Calculated properties

* Li<sub>3</sub>BrI<sub>2</sub>(100) slab in Imm2, 10.9 Å thin film: PBEsol surface energy σ 0.16 J/m2
* AlCuCo in F-43m, point defect Ni<sub>Cu</sub>, 1/16 substitution: PBEsol (remark: doubtful: the cells may be in different spin or electronic states, so their differences needn't come from the stated change) ΔE<sub>sub</sub> -0.51 eV
* marcasite-type NiSe<sub>2</sub>: HSE06 (remark: doubtful: it includes the strain energy of another functional's geometry) formation energy -0.20 eV/atom [observed: NiSe2 (Pa-3): formation enthalpy -0.376 eV per atom (give or take 0.044, at 298 K)]
* Sb<sub>4</sub>S<sub>3</sub>Te<sub>3</sub> in P2/m, sheet, 2-layer stack: HSE06+D3(BJ) (remark: doubtful: the cells may differ in a second way, such as a distortion that only some of them made, so their differences needn't come from the stated change) calculated E<sub>gap</sub> 0.36 eV
* Mo<sub>2</sub>CaO<sub>4</sub> in Cmcm, point defect O<sub>i</sub> (q = 0), simulation box of 42 atoms: OFR2 density of states within about 0.4 eV of the Fermi energy 0.284 states/eV per atom
* MoYRa<sub>2</sub>O<sub>6</sub>(110) slab in Fm-3m, 11.9 Å thin film: r2SCAN+rVV10 density of states within about 0.2 eV of the Fermi energy 0.548 states/eV per atom
* Sn<sub>2</sub>In<sub>22</sub>Pd<sub>3</sub>Y<sub>6</sub> in P2, dopants far apart: PET-MAD-S 1.6 (machine-learned potential) pair binding energy (negative = bound) 0.246 eV
* Al<sub>2</sub>Ir<sub>3</sub>Mo in P4/mmm: r2SCAN+SOC volume per atom 13.8 Å3/atom
* In<sub>6</sub>ZnBa in P4/mmm, point defect Va<sub>In</sub> (q = 0) (next to 3 In and 2 Zn), simulation box of 32 atoms: PBEsol density of states within about 0.4 eV of the Fermi energy 0.327 states/eV per atom
* MnK<sub>2</sub>I<sub>5</sub>Cl in I4mm: LDA net spin moment 0.34 Bohr magnetons per atom
* Zn<sub>9</sub>PdRh<sub>2</sub> in P4/mmm, point defect Va<sub>Pd</sub> (q = 0), 48-site supercell, all Δμ = 0 relative to the elemental phases: r2SCAN+D3(BJ)-ATM defect formation enthalpy ΔH<sub>f</sub> 1.41 eV
* Si<sub>4</sub>C in Imm2, point defect Va<sub>Si</sub> (q = 0) (site 5 of 5), C-rich environment, 30 atoms per supercell: HSE06 (remark: doubtful: it includes the strain energy of another functional's geometry) defect formation enthalpy ΔH<sub>f</sub> 2.98 eV
* Cr<sub>2</sub>ZrHf<sub>2</sub>N<sub>5</sub> in R-3m, point defect Va<sub>Cr</sub> (q = 0), simulation box of 40 atoms: PBEsol+DMFT largest long-lived d-shell local moment in the paramagnetic state 2.577 μ_B, largest unscreened (instantaneous) d-shell local moment 2.874 μ_B
* ScSe<sub>2</sub>, sheet: HSE06 conduction band minimum below the vacuum level 4.08 eV
* Sn<sub>2</sub>Ge<sub>5</sub> in P-1, point defect Ge<sub>Sn</sub> (q = 0) (next to 3 Ge and 1 Sn), simulation box of 28 atoms: r2SCAN density of states within about 0.4 eV of the Fermi energy 0.055 states/eV per atom
* La4IrSe2S in P2/m, neutral Se-on-S antisite, 32-atom cell: BLYP density of states within about 0.4 eV of the Fermi energy 0.707 states/eV per atom
* Fe<sub>2</sub>Mg(10-10) slab in P6<sub>3</sub>/mmc, 8.3 Å thin film: HSE06 work function 3.78 eV
* CaMg2Ir in Cmcm, Pb substituting for Mg, 1 in 16: rMS-RPBEl density of states within about 0.4 eV of the Fermi energy 0.462 states/eV per atom
* thortveitite-type Sc<sub>2</sub>Si<sub>2</sub>O<sub>7</sub>, point defect Ir<sub>Sc</sub>, 1/6 substitution: HSE06 calculated largest gap near E<sub>F</sub> 4.265 eV, calculated energy gap between occupied and unoccupied states 4.265 eV
* NiAs-type IrSn in P63/mmc, Zr substituting for Sn, 4.17% Zr: r2SCAN lattice constant a 3.993 Å, c-axis length 5.634 Å, mean dopant–neighbour distance over the 6 closest atoms 2.722 Å, change in cell volume per atom 0.202 %
* Sc7Co2Se2 in Imm2, (010) surface, 20.7 Å film: optPBE-vdW density of states within about 0.2 eV of the Fermi energy 0.962 states/eV per atom
* α-GeSe in Pnma, Sn substituting for Se, 1 in 16: HSE06 calculated largest gap near E<sub>F</sub> 0.381 eV, calculated energy gap between occupied and unoccupied states 0.381 eV [observed: undoped GeSe (orthorhombic, Pnma): band gap 1.16 eV]
* D019 Co<sub>3</sub>Mo in P6<sub>3</sub>/mmc, vanadium on the Co site, 1/18 substitution: PBEsol ΔE<sub>sub</sub> 0.52 eV
* AlGa<sub>2</sub>N<sub>2</sub>As in P3m1, point defect S<sub>As</sub> (next to 1 Al and 3 Ga), doped with 25% sulfur: r2SCAN (remark: doubtful: the cells may differ in a second way, such as a distortion that only some of them made, so their differences needn't come from the stated change) mean dopant–neighbour distance over the 4 closest atoms 2.377 Å, change in cell volume per atom 3.032 %